When Ca$_3$PdAl$_3$Ge$_2$ in P31m, no. 157 is calculated with SG4, the DOS within ~0.4 eV of E$_F$ is 0.376 states/eV per atom.
When Pd$_6$CuAs in I4/mmm, no. 139 is calculated with DFT (PBEsol), the lowest zone-center optical phonon frequency (negative if imaginary) is 107.7 1/cm.
We ran DFT (PBEsol) on a neutral C vacancy in KAgCO3 in Pcca (24-atom cell) (remark: doubtful: two programs disagree under PBEsol) and found that its largest local magnetic moment (spin contribution) is 0.905 Bohr magnetons.
We ran hybrid DFT (HSE06) on a (010)-oriented surface of ordered In$_{0.6}$Ga$_{0.4}$P$_{0.6}$Sb$_{0.4}$ in Cm, no. 8 (4.2 Å thick) and found that its calculated band gap E$_g$ is 2.20 eV.
When BaNiCu$_2$ in R3m, no. 160 is calculated with SevenNet-0 (machine-learned potential), the G$_{VRH}$ is 19.52 GPa, the VRH Young's modulus is 50.89 GPa, the single-crystal elastic constant C11 is 110.9 GPa, the single-crystal elastic constant C12 is 53.29 GPa, the single-crystal elastic constant C13 is 12.26 GPa and the single-crystal elastic constant C33 is 53.82 GPa.
When a (0001)-oriented surface of TiZn$_3$ in P6$_3$/mmc, no. 194 (6.4 Å thick) is calculated with MS0 (remark: doubtful: it includes the strain energy of another functional's geometry), the surface energy is 1.57 J m⁻².
We ran DFT-LDA on a (110)-oriented surface of RbKCdO$_2$ in I4mm, no. 107 (11.3 Å thick) and found that its ionization energy is 3.97 eV.
When a (010)-oriented surface of TiRh$_2$ in Cmmm, no. 65 (11.8 Å thick) is calculated with DFT (PBEsol), the work function Φ is 4.92 eV.
We ran DFT (r2SCAN) on a neutral zinc-on-aluminum antisite defect (Zn$_{\mathrm{Al}}$) in Y$_2$ZnAl in Amm2, no. 38 (cell size N$_{atoms}$ = 24) and found that its largest host-atom relaxation distance is 0.110 Å.
We ran hybrid DFT (HSE06) on a (311)-oriented surface of ThS$_2$ in Fm$\bar{3}$m, no. 225 (11.9 Å thick) and found that its surface energy is 0.96 J m⁻².
When a (10$\bar{1}$0)-oriented surface of Mg$_2$YPd$_4$Al in R$\bar{3}$m, no. 166 (6.5 Å thick) is calculated with DFT (r2SCAN), the work function Φ is 3.57 eV.
When AgNCO in Cmcm is calculated with DSH, the calculated widest gap in the density of states around E$_F$ is 4.650 eV and the calculated E$_{LUMO}$ − E$_{HOMO}$ is 4.650 eV. As measured, it has an optical gap of 4.0 eV (optical).
We ran HSE03 on a (110) film of Ba2ZnIn (about 14 Å thick, with Y for the outermost Ba) and found that its calculated band gap E$_g$ is 0.00 eV.
We ran DFT (r2SCAN) on a (100)-oriented surface of Nb$_3$Ge$_2$ in P4/mbm, no. 127 (10.2 Å thick) and found that its work function Φ is 4.27 eV.
We ran PET-OMAD-S (machine-learned potential) on Hf$_5$ScRu$_4$Ga$_2$ in I4/mmm, no. 139 and found that its incompressibility is 156 GPa.
When Ca$_2$PdAu in P4/mmm, no. 123 is calculated with optB88-vdW, the DOS within ~0.4 eV of E$_F$ is 0.458 states/eV per atom.
We ran hybrid DFT (HSE06) on a (010)-oriented surface of Al$_2$Te$_3$ in Cc, no. 9 (19.0 Å thick) and found that its surface energy is 0.30 J m⁻².
When a neutral niobium vacancy (Vac$_{\mathrm{Nb}}$) in VNbO$_4$ in Pmma, no. 51 (cell size N$_{atoms}$ = 24) is calculated with mBEEF, the DOS spin polarization near E$_F$ is 98.80 %, the M$_{tot}$ per cell is 3 Bohr magnetons and the largest local magnetic moment (spin contribution) is 1.111 Bohr magnetons.
When antimony incorporated on the manganese sublattice (Sb$_{\mathrm{Mn}}$) (site 2 of 2) in MnBi$_2$S$_4$ in P$\bar{1}$, no. 2 (1 out of 4) is calculated with hybrid DFT (HSE06) (remark: not the ground state; doubtful: the moment doesn't fit the electron count, so bands are partly filled on this k-mesh), the calculated widest gap in the density of states around E$_F$ is 1.405 eV, the calculated E$_{LUMO}$ − E$_{HOMO}$ is 0.000 eV, the M$_{tot}$ per cell is 15 Bohr magnetons and the largest local magnetic moment (spin contribution) is 4.585 Bohr magnetons.
We ran optPBE-vdW on a (11$\bar{2}$0)-oriented surface of TaNb$_2$VN$_4$ in P3m1, no. 156 (5.8 Å thick) and found that its DOS within ~0.2 eV of E$_F$ is 0.594 states/eV per atom, its DOS spin polarization near E$_F$ is -0.69 % and its largest local magnetic moment (spin contribution) is 0.690 Bohr magnetons.
We ran DFT (r2SCAN) on a neutral Ca interstitial in RbCaVCl6 in P312 (27-atom cell) and found that its largest host-atom relaxation distance is 0.272 Å.
When BaPt$_3$As in Cmcm, no. 63 is calculated with DFT (PBEsol), the incompressibility is 135 GPa.
When LaTlI in P$\bar{3}$m1, no. 164 is calculated with r2SCAN+D3(BJ), the lattice parameter along the a axis is 4.716 Å, the c is 11.54 Å, the ρ is 7.021 g/cm3, the average nearest-neighbor distance is 3.153 Å and the mean interlayer d-spacing is 11.54 Å.
When arsenic incorporated on the nitrogen sublattice (As$_{\mathrm{N}}$) (site 3 of 5) in InGa$_5$N$_5$Sb in P3m1, no. 156 (1 out of 15) is calculated with DFT (r2SCAN), the ΔE$_{sub}$ is 1.30 eV.